VAsBr, sheet | LDA (VWN) | density of states N(E) averaged over approximately EF ± 0.2 eV: 0.999 states/eV per atom | spin polarisation of the electronic states near the Fermi level: -15.33 % | maximum site-projected spin moment: 0.413 Bohr magnetons
Li2AgAuPd2O4 (Pmm2), 1 + 1 superlattice | PBE | avg. distance from Au to its 2 NNs: 2.252 angstrom
AlGaScN3 (I4mm) | PBEsol | hole effective mass mh* harmonically averaged over directions: 0.311 m₀
CdCl2, sheet | LDA | conduction band minimum below the vacuum level: 4.08 eV
SnPb3Te4 (R3m) | HSE06 | calculated band gap: 0.41 eV
SnZnO2 (P4mm), (1+1) SL | HSE06 | calculated band gap: 2.26 eV
stishovite (SiO2) (P42/mnm) | PET-OMAD-S (machine-learned potential) | V/N: 7.9 Å3/atom [experiment: volume = 7.75 Å³/atom (diffraction)]
ordered PdSn0.5Ge0.5 (Pmn21) | r2SCAN | lattice constant a: 3.628 angstrom | length of lattice vector b: 6.156 angstrom | c-axis length: 6.374 angstrom | D_calc: 9.430 g cm⁻³ | mean nearest-neighbour (NN) spacing: 2.579 angstrom | avg. distance from Sn to its 8 NNs: 2.840 angstrom
MoWSeSTe2 (P3m1), (1+1) SL | rev-vdW-DF2 | D_calc: 8.127 g cm⁻³ | mean nearest-neighbour (NN) spacing: 2.572 angstrom | lattice constant a: 3.381 angstrom | c-axis length: 13.33 angstrom | avg. distance from Se to its 3 NNs: 2.544 angstrom | avg. distance from S to its 3 NNs: 2.447 angstrom
Zn4S2SeTe (Pm) | PBE | avg. distance from Zn to its 4 NNs: 2.474 angstrom
GaSc2N3 (I4/mmm) | PBE (remark: doubtful: it includes the strain energy of another functional's geometry) | E_form: -1.23 eV per atom
diamond cubic Si | PBEsol | calculated band gap: 0.46 eV [experiment: band gap = 1.12 eV (adamantine, 300 K)]
C, sheet, two layers, parallel, C over a hollow | rev-vdW-DF2 | lattice constant a: 2.468 angstrom | mean nearest-neighbour (NN) spacing: 1.425 angstrom | thickness between the outermost atoms: 3.364 angstrom | interlayer separation d (center to center): 3.364 angstrom
PtPdGeSi (Pmn21), (2+2) SL | PET-OMat-S (machine-learned potential) | bulk elastic modulus: 142 GPa
ScTlS2 (R-3m) | PET-OMat-S (machine-learned potential) | V/N: 23.6 Å3/atom
TaYGe2 (Pmc21) | MACE-MPA-0 (machine-learned potential) | E_form: -0.41 eV per atom
GeBi2Te4, sheet, two layers, parallel, Te over Te | LDA | IP: 5.31 eV
PtLaSi (I41md) | PBE | density of states N(E) averaged over approximately EF ± 0.4 eV: 0.674 states/eV per atom
FeBr2, sheet, bilayer, 180° twist, Br on top of Br | rev-vdW-DF2 | work function: 5.42 eV
ordered GeS1.5Se0.5 (P3m1) | PET-MAD-S 1.6+D3(BJ) (machine-learned potential) | V/N: 20.4 Å3/atom
CrN (P63/mmc) | LDA | density of states N(E) averaged over approximately EF ± 0.4 eV: 0.596 states/eV per atom
InTe, sheet | PBE+D3(BJ) | calculated band gap: 1.67 eV
ordered Mg0.5Cd0.5Te (P-4m2) | rSCAN (remark: doubtful: it includes the strain energy of another functional's geometry) | E_form: -0.80 eV per atom
WReP2 (Pmm2) | PBEsol | V/N: 14.1 Å3/atom
4H-ZnSe | AM05 | electron effective mass m*: 0.10 m₀ [experiment: ZnSe (zincblende, F-43m): electron mass = 0.14 m_e (300 K)]
MoSeTe, sheet, bilayer, 180° twist, Te on top of Se | HSE06 (remark: doubtful) | IP: 5.86 eV
SnS2, sheet, bilayer, 180° twist, S on top of Sn | MACE-MPA-0+D3(BJ) (machine-learned potential) | bilayer binding energy: 0.391 J/m^2
Co2LaGe2 (I4/mmm) | LDA | density of states N(E) averaged over approximately EF ± 0.4 eV: 0.883 states/eV per atom
ordered InSe0.5S0.5, sheet, bilayer, 180° twist, Se on top of S | HSE06@PBE (remark: doubtful) | IP: 6.62 eV
NbTaAsP (Pmm2), (1+1) SL | PBEsol | density of states N(E) averaged over approximately EF ± 0.4 eV: 0.246 states/eV per atom
InSe, sheet, bilayer, 180° twist, Se on top of Se | HSEsol | conduction band minimum below the vacuum level: 4.36 eV
Ge2SbScSe5, sheet, 2L, θ = 180°, Se aligned over a deeper Se atom | rev-vdW-DF2 (remark: doubtful) | work function: 4.24 eV